crystal  symmetry  system  experiment  theory  remark  result
ordered Sc0.5In0.5N  C2/m  -  -  GGA-PBEsol  -  lowest zone-center optical phonon frequency (negative if imaginary) 124.3 1/cm; mean clamped-ion dielectric constant 9.572
TiMg2SiO6  R3  -  -  GGA-PBE  -  Debye temperature (elastic) 785.7 K
BiCl3  -  sheet, -1.2% biaxial strain in its plane  -  PBEsol+D3  -  calculated lowest direct band-gap energy E_dir 3.440 eV
h-ScN  P63/mmc  -  ScN (Fm-3m): volume 10.94 Å³/atom (diffraction)  PET-OMAD-S+D3(BJ) (machine-learned potential)  -  volume per atom 12.8 A^3/atom
ZrCl4  P2/c  -  -  PBE+D2  doubtful  electron band mass 3.22 m0
MgPbSe2  P3m1  on the lattice of PbCdSe2  -  GGA-PBE  -  average nearest-neighbour interatomic distance 2.736 Å; mean Mg-site bond distance (CN = 4) 2.670 Å
Zn3SSeTe  P3m1  -  -  PET-OMat-S+D3(BJ) (machine-learned potential)  -  volume per atom 23.4 A^3/atom
Ru3PbO8  Cmmm  -1.5% biaxial strain in the (001) plane  -  r²SCAN  -  D(E) averaged from about 0.4 eV below to about 0.4 eV above E_F 0.560 states/eV per atom
YLaS3  P3m1  -  -  PET-OMAD-S (machine-learned potential)  -  bulk elastic modulus 64 GPa
ordered Na0.75Rb0.25F  Pm-3m  -  -  LDA  doubtful: it includes the strain energy of another functional's geometry  energy relative to the ordered Cmmm structure 73.26 meV per atom
BiSbSTe2  R3m  +2% biaxial strain in the (0001) plane  -  LDA  -  strain energy 5.605 meV per atom; mean in-plane stress (negative in compression) 1.526 GPa
anatase TiO2  I41/amd  +1.2% uniaxial strain along [001]  -  GFN1-xTB (tight binding)  -  lowest zone-center optical phonon frequency (negative if imaginary) -96.62 1/cm
ScSbO4  Cmmm  -  -  PET-OMat-S (machine-learned potential)  -  volume per atom 12.3 A^3/atom
WGeO4  I-4m2  -  -  GGA-PBEsol  -  volume per atom 13.9 A^3/atom
Zr3TiN4  P4/mmm  -  -  GGA-PBEsol  -  calculated VBM–CBM gap 0.00 eV
Li4SiCS6  C2  -  -  PET-OMat-S+D3(BJ) (machine-learned potential)  -  volume per atom 17.9 A^3/atom